r2SCAN+rVV10 predicts that Cs2CaThS4 (P2/m) has an energy above the ground-state hull of 0.0 meV per atom, an E_coh of 4.88 eV/atom, a ρ of 4.53 g/cm³ and a heat of formation with spin-orbit effects included of -2.081 eV/atom.

r2SCAN gives Ba3Pt2In (P21/c) an average atomic basin volume of barium from Bader analysis of 31.8 Å³, an average atomic basin volume of platinum from Bader analysis of 38.8 Å³ and an average atomic basin volume of indium from Bader analysis of 35.0 Å³.

r2SCAN gives FrLiSnF6 (P312) an electric field gradient V_zz at Sn of 1.01 ×10²¹ V/m², a Sn quadrupolar asymmetry parameter η_Q of 0.00, an electric field gradient V_zz at F of 10.4 ×10²¹ V/m² and a F quadrupolar asymmetry parameter η_Q of 0.12.

r2SCAN predicts that Fe3NiRh6 (P21/m) has a nearest-neighbour bond length d(Ni–Rh) of 2.53 Å, a nearest-neighbour bond length d(Fe–Rh) of 2.55 Å and a Rh–Rh nearest-neighbor distance of 2.61 Å.

r2SCAN predicts that IrP4 (P21/c) has an imaginary dielectric function ε_2 (interband only) at 0.5 eV of 12, an imaginary dielectric function ε_2 (interband only) at 0.75 eV of 13, an imaginary dielectric function ε_2 (interband only) at 1 eV of 17, an imaginary dielectric function ε_2 (interband only) at 1.25 eV of 7.9, an imaginary dielectric function ε_2 (interband only) at 1.5 eV of 5.9 and an imaginary dielectric function ε_2 (interband only) at 2 eV of 8.2.

r2SCAN gives Ti2VSb (Ama2) a largest sphere-integrated spin magnetic moment of 1.47 μ_B and a stabilization energy of the best altermagnetic state over the best competing magnetic state of -64 meV per magnetic atom.

r2SCAN gives La3PdAl3Ge2 (P-62m) a number of electrons in occupied 3p states per Al atom of 2.0, a centroid of the occupied Al 3p PDOS (E_F = 0) of -2.85 eV, a number of electrons in occupied 4s states per Ge atom of 1.3, a centroid of the occupied Ge 4s PDOS (E_F = 0) of -8.41 eV, a number of electrons in occupied 4p states per Ge atom of 2.8 and a centroid of the occupied Ge 4p PDOS (E_F = 0) of -2.31 eV.

r2SCAN+U+rVV10 predicts that Cs2Ag2MnBr6 (R-3m) has a V/N of 33.4 Å^3/atom.

r2SCAN predicts that nickel antimony sulfide (Pmn21) (remark: metallic, and in good metals electrons carry most of the heat) has a ratio of bulk to shear moduli (K/G) of 2.01, a v_l of 4.90 km s⁻¹, a sound velocity v_T (shear mode) of 2.68 km s⁻¹, a Debye velocity of 2.99 km s⁻¹, a Θ_D of 339 K and a minimum phonon thermal conductivity of 0.83 W/m-K. As measured, NiSbS (P213) has a Debye temperature of 310 K (calorimetric, low-temperature heat capacity).

r2SCAN+rVV10 predicts that CoNb2Se4S2 (C2/m) has a largest sphere-integrated spin magnetic moment of 1.17 μ_B.

r2SCAN gives Sr(BF4)(PF6) (P-62m) an effective mass of holes in the a–b plane of 16 m0 and a hole mass parallel to the c-axis of 11 m0.

r2SCAN predicts that Y10PdCd3 (P63/mmc) has a heat of formation of -0.33 eV/atom.

r2SCAN+rVV10 gives Ra5TeS4 (C2/m) a nearest-neighbour bond length d(Ra–S) of 3.27 Å and a nearest-neighbour bond length d(Ra–Te) of 3.47 Å.

r2SCAN+rVV10 predicts that Ba2PdS3 (Immm) has a plasma frequency of 1.43 eV, a root-mean-square Fermi velocity of 2.47 ×10⁵ m/s, a bulk resistivity × electron mean free path of 80.9 ×10⁻¹⁶ Ω m², a ħω_p,min of 0.46 eV, an ω_p,max of 2.36 eV and a resistivity × MFP along the best axis of 33.0 ×10⁻¹⁶ Ω m².

r2SCAN gives Zr5VFe4 (P4/mmm) a ⟨q_Bader⟩(Zr) of 1.15 e, a ⟨q_Bader⟩(V) of -0.57 e and a ⟨q_Bader⟩(Fe) of -1.29 e.

r2SCAN+rVV10 gives Ce(IO3)4 (P42/n) a nearest-neighbour bond length d(I–O) of 1.80 Å and a nearest-neighbour bond length d(Ce–O) of 2.34 Å.